Simulation summary

[revPBE] cesium tin(IV) iodide double perovskite: volume = 55.9 Å³/atom; vs measured: volume 43.67 Å³/atom (293 K, diffraction)